r²SCAN run on Zr2Co in I4/mcm, #140 finished: volume = 18.4 Å³ per atom [observed: volume = 18.62 Å³/atom (diffraction)]